First-principles data

Calculations on monoclinic RbSmP4O12 [C2/c, No. 15] (600 K) with DFT (r2SCAN) yield a phonon thermal conductivity of 0.99 W m⁻¹ K⁻¹, a phonon thermal conductivity of the isotopically pure crystal of 0.99 W m⁻¹ K⁻¹, a lattice thermal conductivity including grain-boundary scattering (100 nm grains) of 0.95 W m⁻¹ K⁻¹, a lattice thermal diffusivity αL of 0.38 mm²/s, a CV per unit volume of 2.57 MJ/(m³ K) and a heat-capacity-weighted anharmonic phonon linewidth as a percentage of frequency of 6.2.

With r2SCAN+U, we obtain for trigonal SrMnSbO6 [P312, No. 149] (300 K) a phonon thermal conductivity of 2.9 W m⁻¹ K⁻¹, a phonon thermal conductivity of the isotopically pure crystal of 2.9 W m⁻¹ K⁻¹, a lattice thermal conductivity including grain-boundary scattering (100 nm grains) of 2.3 W m⁻¹ K⁻¹, a lattice thermal diffusivity αL of 1.3 mm²/s, a CV per unit volume of 2.33 MJ/(m³ K) and a heat-capacity-weighted anharmonic phonon linewidth as a percentage of frequency of 2.3.

Calculations on Ba5Bi3 [P63/mcm] (at 300 K) with r2SCAN+rVV10 yield a phonon thermal conductivity of 0.54 W m⁻¹ K⁻¹, a phonon thermal conductivity of the isotopically pure crystal of 0.54 W m⁻¹ K⁻¹, a lattice thermal conductivity including grain-boundary scattering (100 nm grains) of 0.50 W m⁻¹ K⁻¹, a lattice thermal diffusivity αL of 0.58 mm²/s, a CV per unit volume of 0.93 MJ/(m³ K) and a heat-capacity-weighted anharmonic phonon linewidth as a percentage of frequency of 3.8.

With r2SCAN+U, we obtain for BaMo2(P2O7)2 [C2/c] (at 600 K) a phonon thermal conductivity of 1.1 W m⁻¹ K⁻¹, a phonon thermal conductivity of the isotopically pure crystal of 1.1 W m⁻¹ K⁻¹, a lattice thermal conductivity including grain-boundary scattering (100 nm grains) of 1.0 W m⁻¹ K⁻¹, a lattice thermal diffusivity αL of 0.40 mm²/s, a CV per unit volume of 2.68 MJ/(m³ K) and a heat-capacity-weighted anharmonic phonon linewidth as a percentage of frequency of 5.7.

Calculations on orthorhombic Ba3In2P4 [Pnnm, No. 58] (300 K) with r2SCAN+rVV10 yield a phonon thermal conductivity of 3.0 W m⁻¹ K⁻¹, a phonon thermal conductivity of the isotopically pure crystal of 3.0 W m⁻¹ K⁻¹, a lattice thermal conductivity including grain-boundary scattering (100 nm grains) of 1.9 W m⁻¹ K⁻¹, a lattice thermal diffusivity αL of 2.3 mm²/s, a CV per unit volume of 1.30 MJ/(m³ K) and a heat-capacity-weighted anharmonic phonon linewidth as a percentage of frequency of 1.5.

With DFT (r2SCAN), we obtain for tetragonal Ba2WMoO8 [I-4, No. 82] (300 K) a phonon thermal conductivity of 2.2 W m⁻¹ K⁻¹, a phonon thermal conductivity of the isotopically pure crystal of 2.2 W m⁻¹ K⁻¹, a lattice thermal conductivity including grain-boundary scattering (100 nm grains) of 1.7 W m⁻¹ K⁻¹, a lattice thermal diffusivity αL of 1.2 mm²/s, a CV per unit volume of 1.91 MJ/(m³ K) and a heat-capacity-weighted anharmonic phonon linewidth as a percentage of frequency of 2.4.

With DFT (r2SCAN), we obtain for tetragonal PdAlCr4S8 [I-4m2, No. 119] (600 K) a phonon thermal conductivity along the a axis of 4.3 W m⁻¹ K⁻¹, a LTC along the b-axis of 4.3 W m⁻¹ K⁻¹ and a lattice thermal conductivity along the c axis of 4.2 W m⁻¹ K⁻¹.

Calculations on Ba3SrMg4F16 [Cm] (at 300 K) with DFT (r2SCAN) yield a phonon thermal conductivity of 1.3 W m⁻¹ K⁻¹, a phonon thermal conductivity of the isotopically pure crystal of 1.3 W m⁻¹ K⁻¹, a lattice thermal conductivity including grain-boundary scattering (100 nm grains) of 1.1 W m⁻¹ K⁻¹, a lattice thermal diffusivity αL of 0.50 mm²/s, a CV per unit volume of 2.52 MJ/(m³ K) and a heat-capacity-weighted anharmonic phonon linewidth as a percentage of frequency of 8.0.

With DFT (r2SCAN), we obtain for hexagonal LaCuO2 [P6_3/mmc, No. 194] (600 K) a phonon thermal conductivity of 5.7 W m⁻¹ K⁻¹, a phonon thermal conductivity of the isotopically pure crystal of 5.7 W m⁻¹ K⁻¹, a lattice thermal conductivity including grain-boundary scattering (100 nm grains) of 3.5 W m⁻¹ K⁻¹, a lattice thermal diffusivity αL of 2.6 mm²/s, a CV per unit volume of 2.18 MJ/(m³ K) and a heat-capacity-weighted anharmonic phonon linewidth as a percentage of frequency of 6.0.

With DFT (r2SCAN), we obtain for rhombohedral MnSc2HfS6 [R3, No. 146] (300 K) a phonon thermal conductivity of 2.6 W m⁻¹ K⁻¹, a phonon thermal conductivity of the isotopically pure crystal of 2.6 W m⁻¹ K⁻¹, a lattice thermal conductivity including grain-boundary scattering (100 nm grains) of 1.8 W m⁻¹ K⁻¹, a lattice thermal diffusivity αL of 1.4 mm²/s, a CV per unit volume of 1.81 MJ/(m³ K) and a heat-capacity-weighted anharmonic phonon linewidth as a percentage of frequency of 2.7.

With r2SCAN+rVV10, we obtain for tetragonal Ba2HBr2F [P-4m2, No. 115] (300 K) a phonon thermal conductivity of 3.3 W m⁻¹ K⁻¹, a phonon thermal conductivity of the isotopically pure crystal of 3.3 W m⁻¹ K⁻¹, a lattice thermal conductivity including grain-boundary scattering (100 nm grains) of 2.6 W m⁻¹ K⁻¹, a lattice thermal diffusivity αL of 2.3 mm²/s, a CV per unit volume of 1.43 MJ/(m³ K) and a heat-capacity-weighted anharmonic phonon linewidth as a percentage of frequency of 1.8.

Calculations on trigonal Rb2Al2Sb2O7 [P-3m1, No. 164] (600 K) with DFT (r2SCAN) yield a phonon thermal conductivity along the a axis of 1.9 W m⁻¹ K⁻¹, a LTC along the b-axis of 1.9 W m⁻¹ K⁻¹ and a lattice thermal conductivity along the c axis of 0.89 W m⁻¹ K⁻¹.

Calculations on RbFe2Se3 [Cmcm] (at 300 K) with r2SCAN+rVV10 yield a phonon thermal conductivity along the a axis of 0.61 W m⁻¹ K⁻¹, a LTC along the b-axis of 0.44 W m⁻¹ K⁻¹ and a lattice thermal conductivity along the c axis of 2.4 W m⁻¹ K⁻¹.

Calculations on rhombohedral RbTbS2 [R-3m, No. 166] (600 K) with r2SCAN+rVV10 yield a phonon thermal conductivity along the a axis of 2.4 W m⁻¹ K⁻¹, a LTC along the b-axis of 2.4 W m⁻¹ K⁻¹ and a lattice thermal conductivity along the c axis of 1.4 W m⁻¹ K⁻¹.

With DFT (r2SCAN), we obtain for normal spinel Mg2SnO4 [Fd-3m] (at 600 K) a phonon thermal conductivity of 13 W m⁻¹ K⁻¹, a phonon thermal conductivity of the isotopically pure crystal of 13 W m⁻¹ K⁻¹, a lattice thermal conductivity including grain-boundary scattering (100 nm grains) of 8.0 W m⁻¹ K⁻¹, a lattice thermal diffusivity αL of 3.8 mm²/s, a CV per unit volume of 3.39 MJ/(m³ K) and a heat-capacity-weighted anharmonic phonon linewidth as a percentage of frequency of 2.9.

With DFT (r2SCAN), we obtain for tetragonal AcOBr [P4/nmm, No. 129] (600 K) a phonon thermal conductivity of 2.3 W m⁻¹ K⁻¹, a phonon thermal conductivity of the isotopically pure crystal of 2.3 W m⁻¹ K⁻¹, a lattice thermal conductivity including grain-boundary scattering (100 nm grains) of 2.0 W m⁻¹ K⁻¹, a lattice thermal diffusivity αL of 1.3 mm²/s, a CV per unit volume of 1.72 MJ/(m³ K) and a heat-capacity-weighted anharmonic phonon linewidth as a percentage of frequency of 3.0.

With r2SCAN+rVV10, we obtain for trigonal Ba3Te2S [P-3m1, No. 164] (300 K) a phonon thermal conductivity of 3.3 W m⁻¹ K⁻¹, a phonon thermal conductivity of the isotopically pure crystal of 3.4 W m⁻¹ K⁻¹, a lattice thermal conductivity including grain-boundary scattering (100 nm grains) of 2.4 W m⁻¹ K⁻¹, a lattice thermal diffusivity αL of 3.2 mm²/s, a CV per unit volume of 1.03 MJ/(m³ K) and a heat-capacity-weighted anharmonic phonon linewidth as a percentage of frequency of 1.7.

With DFT (r2SCAN), we obtain for hexagonal LaInO3 [P6_3cm, No. 185] (600 K) a phonon thermal conductivity along the a axis of 5.5 W m⁻¹ K⁻¹, a LTC along the b-axis of 5.5 W m⁻¹ K⁻¹ and a lattice thermal conductivity along the c axis of 5.9 W m⁻¹ K⁻¹.

Calculations on orthorhombic ordered Sc0.5Al0.5N [Pmc2_1, No. 26] (600 K) with DFT (r2SCAN) yield a phonon thermal conductivity of 24 W m⁻¹ K⁻¹, a phonon thermal conductivity of the isotopically pure crystal of 24 W m⁻¹ K⁻¹, a lattice thermal conductivity including grain-boundary scattering (100 nm grains) of 16 W m⁻¹ K⁻¹, a lattice thermal diffusivity αL of 7.9 mm²/s, a CV per unit volume of 3.06 MJ/(m³ K) and a heat-capacity-weighted anharmonic phonon linewidth as a percentage of frequency of 1.2.

Calculations on CaInAlS4 [Cmcm] (at 300 K) with DFT (r2SCAN) yield a phonon thermal conductivity of 4.9 W m⁻¹ K⁻¹, a phonon thermal conductivity of the isotopically pure crystal of 4.9 W m⁻¹ K⁻¹, a lattice thermal conductivity including grain-boundary scattering (100 nm grains) of 3.3 W m⁻¹ K⁻¹, a lattice thermal diffusivity αL of 3.2 mm²/s, a CV per unit volume of 1.52 MJ/(m³ K) and a heat-capacity-weighted anharmonic phonon linewidth as a percentage of frequency of 1.9.

Calculations on triclinic MgAl2Te3Se [P1, No. 1] (300 K) with r2SCAN+rVV10 yield a phonon thermal conductivity along the a axis of 5.2 W m⁻¹ K⁻¹, a LTC along the b-axis of 5.2 W m⁻¹ K⁻¹ and a lattice thermal conductivity along the c axis of 6.5 W m⁻¹ K⁻¹.

With r2SCAN+U, we obtain for monoclinic PbFeP2O7 [P2_1/c, No. 14] (600 K) a phonon thermal conductivity of 0.93 W m⁻¹ K⁻¹, a phonon thermal conductivity of the isotopically pure crystal of 0.93 W m⁻¹ K⁻¹, a lattice thermal conductivity including grain-boundary scattering (100 nm grains) of 0.89 W m⁻¹ K⁻¹, a lattice thermal diffusivity αL of 0.34 mm²/s, a CV per unit volume of 2.75 MJ/(m³ K) and a heat-capacity-weighted anharmonic phonon linewidth as a percentage of frequency of 6.9.

With r2SCAN+rVV10, we obtain for BaLa2Se4 [I-42d] (at 600 K) a phonon thermal conductivity along the a axis of 0.82 W m⁻¹ K⁻¹, a LTC along the b-axis of 0.82 W m⁻¹ K⁻¹ and a lattice thermal conductivity along the c axis of 0.88 W m⁻¹ K⁻¹.

With r2SCAN+rVV10, we obtain for 1T-HfTe2 (600 K) a phonon thermal conductivity of 2.6 W m⁻¹ K⁻¹, a phonon thermal conductivity of the isotopically pure crystal of 2.6 W m⁻¹ K⁻¹, a lattice thermal conductivity including grain-boundary scattering (100 nm grains) of 1.9 W m⁻¹ K⁻¹, a lattice thermal diffusivity αL of 2.0 mm²/s, a CV per unit volume of 1.33 MJ/(m³ K) and a heat-capacity-weighted anharmonic phonon linewidth as a percentage of frequency of 3.7.

With DFT (r2SCAN), we obtain for tetragonal DyVO4 [I4_1/amd, No. 141] (300 K) a phonon thermal conductivity along the a axis of 7.7 W m⁻¹ K⁻¹, a LTC along the b-axis of 7.7 W m⁻¹ K⁻¹ and a lattice thermal conductivity along the c axis of 9.6 W m⁻¹ K⁻¹.

With DFT (r2SCAN), we obtain for monoclinic AgSiF5 [C2/c, No. 15] (300 K) a phonon thermal conductivity of 1.8 W m⁻¹ K⁻¹, a phonon thermal conductivity of the isotopically pure crystal of 1.8 W m⁻¹ K⁻¹, a lattice thermal conductivity including grain-boundary scattering (100 nm grains) of 1.7 W m⁻¹ K⁻¹, a lattice thermal diffusivity αL of 0.77 mm²/s, a CV per unit volume of 2.29 MJ/(m³ K) and a heat-capacity-weighted anharmonic phonon linewidth as a percentage of frequency of 7.7.

Calculations on orthorhombic CaFeOSe [Cmc2_1, No. 36] (300 K) with DFT (r2SCAN) yield a phonon thermal conductivity along the a axis of 4.9 W m⁻¹ K⁻¹, a LTC along the b-axis of 4.0 W m⁻¹ K⁻¹ and a lattice thermal conductivity along the c axis of 5.0 W m⁻¹ K⁻¹.

Calculations on trigonal Nd2TeS2 [P-3m1, No. 164] (300 K) with r2SCAN+rVV10 yield a phonon thermal conductivity along the a axis of 3.8 W m⁻¹ K⁻¹, a LTC along the b-axis of 3.8 W m⁻¹ K⁻¹ and a lattice thermal conductivity along the c axis of 4.5 W m⁻¹ K⁻¹.

In the lab, AlO(OH) (Pmn21) shows a thermal conductivity of 10.9 W/(m K) (polycrystal, 295 K, time-domain thermoreflectance). Calculations on orthorhombic AlO(OH) [Pmn2_1, No. 31] (300 K) with DFT (r2SCAN) yield a phonon thermal conductivity of 29 W m⁻¹ K⁻¹, a phonon thermal conductivity of the isotopically pure crystal of 29 W m⁻¹ K⁻¹, a lattice thermal conductivity including grain-boundary scattering (100 nm grains) of 21 W m⁻¹ K⁻¹, a lattice thermal diffusivity αL of 9.7 mm²/s, a CV per unit volume of 3.01 MJ/(m³ K) and a heat-capacity-weighted anharmonic phonon linewidth as a percentage of frequency of 0.66.

Calculations on orthorhombic ZnNiPtO4 [Imma, No. 74] (600 K) with r2SCAN+U yield a phonon thermal conductivity along the a axis of 12 W m⁻¹ K⁻¹, a LTC along the b-axis of 21 W m⁻¹ K⁻¹ and a lattice thermal conductivity along the c axis of 14 W m⁻¹ K⁻¹.

Calculations on Sr2CeO4 [Pbam] (at 300 K) with DFT (r2SCAN) yield a phonon thermal conductivity along the a axis of 5.5 W m⁻¹ K⁻¹, a LTC along the b-axis of 5.2 W m⁻¹ K⁻¹ and a lattice thermal conductivity along the c axis of 8.1 W m⁻¹ K⁻¹.

Calculations on cubic Ba2GaSbO6 [Fm-3m, No. 225] (600 K) with DFT (r2SCAN) yield a phonon thermal conductivity of 3.6 W m⁻¹ K⁻¹, a phonon thermal conductivity of the isotopically pure crystal of 3.6 W m⁻¹ K⁻¹, a lattice thermal conductivity including grain-boundary scattering (100 nm grains) of 3.0 W m⁻¹ K⁻¹, a lattice thermal diffusivity αL of 1.2 mm²/s, a CV per unit volume of 3.00 MJ/(m³ K) and a heat-capacity-weighted anharmonic phonon linewidth as a percentage of frequency of 5.1.